First-principles data

Formula	Space group	Case	Theory	Result	experiment
(21-30)-oriented AlB2-type thorium disilicide surface	-	-	r²SCAN+rVV10	surface energy per unit area 1.2 J m-2	-
BeCaO2	P3121	compare: mixture	DFT (LDA)	V0 (LDA) 10.03 A^3/atom; energy of formation ΔEf (DFT-LDA) -3.183 eV/atom	-
silver thiophosphate (Ag3PS4)	Pmn21	-	DFT-HSE06	computed energy gap 2.3 eV	optical gap = 2.43 eV (at room temperature, by diffuse reflectance)
AgH2Rb	I-42d	-	DFT-r2SCAN	magnetic moment 0.0 μB/atom	-